DFT results

monoclinic Ca3AlGa2Si2NbO14 (C2), +1% uniaxial strain along [100], other dimensions held
functional: PBEsol
remark: without LO-TO splitting
ω_max(Γ): 971 1/cm

CsLi2ScBr6 (R-3)
functional: optB88-vdW
remark: without LO-TO splitting
ω_max(Γ): 335 1/cm

tetragonal Mn2Fe2Ni intermetallic (I4mm), +1% uniaxial strain along [001], other dimensions held
functional: r²SCAN
remark: without LO-TO splitting
ω_max(Γ): 307 1/cm

Ca2V2O7 (P-1)
functional: r²SCAN
remark: without LO-TO splitting
ω_max(Γ): 943 1/cm

orthorhombic Cu2SiSe3 (Imm2), at 2 GPa
functional: r²SCAN
remark: without LO-TO splitting
ω_max(Γ): 440 1/cm

tetragonal CaCo2SiSb (I4mm), +1.2% biaxial strain in the (001) plane
functional: r²SCAN
remark: without LO-TO splitting
ω_max(Γ): 377 1/cm

rhombohedral strontium gold phosphide SrAu4P2 (R-3m)
functional: HISS
remark: without LO-TO splitting
ω_max(Γ): 247 1/cm

monoclinic calcium lead bromide Ca2PbBr6 (C2/m), +2.4% biaxial strain in the (001) plane
functional: rVV10
remark: without LO-TO splitting
ω_max(Γ): 216 1/cm

Ti2Rh2BiAs (P-4m2)
functional: PET-OMAD-S (machine-learned potential)
remark: without LO-TO splitting
ω_max(Γ): 286 1/cm

orthorhombic RhGeO4 (Cmmm), -1% uniaxial strain along [010]
functional: MACE-MPA-0 (machine-learned potential)
remark: without LO-TO splitting
ω_max(Γ): 698 1/cm

tetragonal germania, +4.5% shear strain between [001] and [110]
functional: HSE06
remark: without LO-TO splitting
ω_max(Γ): 869 1/cm
measured: unstrained GeO2 (rutile-type, P42/mnm): highest zone-centre phonon = 873 cm⁻¹ (300 K, micro-Raman spectroscopy)

tetragonal cadmium orthosilicate (I-42d)
functional: r²SCAN
remark: without LO-TO splitting
ω_max(Γ): 914 1/cm

rhombohedral NaRb4NBr2 (R-3m)
functional: MACE-MPA-0 (machine-learned potential)
remark: doubtful: it relaxed to a cell whose proportions differ from the given one's by over 8%; without LO-TO splitting
ω_max(Γ): 271 1/cm

cubic MgTiAuZn intermetallic (F-43m), on the lattice of MgZrAuZn
functional: r²SCAN
remark: without LO-TO splitting
ω_max(Γ): 229 1/cm

Sr4SbTe2Cl (I4/mmm), +2.4% biaxial strain in the (100) plane, other dimensions held
functional: r²SCAN
remark: without LO-TO splitting
ω_max(Γ): 139 1/cm

rhombohedral scandium yttrium gallium nitride Sc2YGaN4 (R3m), on the lattice of Sc2InGaN4
functional: PBEsol
remark: without LO-TO splitting
ω_max(Γ): 657 1/cm